crystal & symmetry & case & theory & remark & result & expt. \\
\hline
Sr2TiSnO6 & I4/m & - & r2SCAN+rVV10 & - & calculated smallest direct gap 3.551 eV & - \\
LuOH & Fddd & at 9 GPa & r2SCAN meta-GGA & - & mean atomic volume 12.2 Å3/atom & - \\
As$_2$Se$_3$ & - & two-dimensional crystal, -0.8% uniaxial strain along a shortest lattice vector & HSE06@PBE & - & calculated E$_{gap}$ 2.10 eV & - \\
α-GeSe & - & - & PBE+D2 & doubtful: it includes the strain energy of another functional's geometry & heat of formation -0.25 eV atom⁻¹ & formation enthalpy -50.3 kJ/mol, or -0.26066 eV/atom (298.15 K) \\
BiSbSe$_3$ & - & two-dimensional crystal & r2SCAN meta-GGA & doubtful & electron affinity 4.94 eV & - \\
C15 Au$_2$Na & - & - & DFT (PBE) & - & calculated E$_{gap}$ 0.00 eV & - \\
C & Fd$\bar{3}$m & at 6 GPa & DFT (PBE) & - & average electron effective mass 0.40 m₀ & C (diamond, Fd-3m) at ambient pressure: electron mass 0.386 m_e (single crystal, conductivity, time-resolved cyclotron resonance) \\
Sn$_3$C$_2$Ge & Imm2 & - & DFT (PBEsol) & - & heat of formation 0.66 eV atom⁻¹ & - \\
rutile GeO$_2$ & - & +2% biaxial strain in the (100) plane & DFT (PBEsol) & - & directionally averaged hole effective mass (harmonic mean) 1.649 m₀; strain energy per atom 8.937 meV/atom; direction-averaged in-plane stress σ$_{ip}$ (positive for tension) 7.676 GPa & - \\
SrHg & Pm$\bar{3}$m & on the lattice of CaHg & PET-OMAD-S (machine-learned potential) & - & bulk modulus 62 GPa & - \\
GeSi$_2$C$_3$ & I$\bar{4}$m2 & on the lattice of PbSi2C3 & DFT (PBEsol) & - & bulk modulus 108 GPa & - \\
Ga$_4$Al$_3$N$_4$Sb$_3$ & Cm & - & DFT-LDA & doubtful: it includes the strain energy of another functional's geometry & heat of formation -0.40 eV atom⁻¹ & - \\
RuCoNi & P2$_1$/m & +0.5% biaxial strain in the (100) plane & vdW-DF2 & - & average DOS within approximately ±0.2 eV of the Fermi level 1.439 states/eV per atom; spin polarization near E$_F$ -16.12 %; max. atomic spin moment m$_s$ 1.132 μ_B & - \\
Ga3AlAs4 & P3m1 & +3.6% uniaxial strain along [0001], other dimensions held & SevenNet-0+D3(BJ) (machine-learned potential) & without LO-TO splitting & highest Γ-point phonon frequency 297 1/cm & - \\
Ga$_2$PAs & P3m1 & +3% shear strain between [11-20] and [1-100] & GFN1-xTB (tight binding) & without LO-TO splitting & highest Γ-point phonon frequency 301 1/cm & - \\
Ni$_3$Sn$_4$ & C2/m & -1% uniaxial strain along [010] & DFT (PBE) & - & mean atomic volume 18.3 Å3/atom & unstrained Ni3Sn4 (C2/m): volume 17.86 Å³/atom (diffraction) \\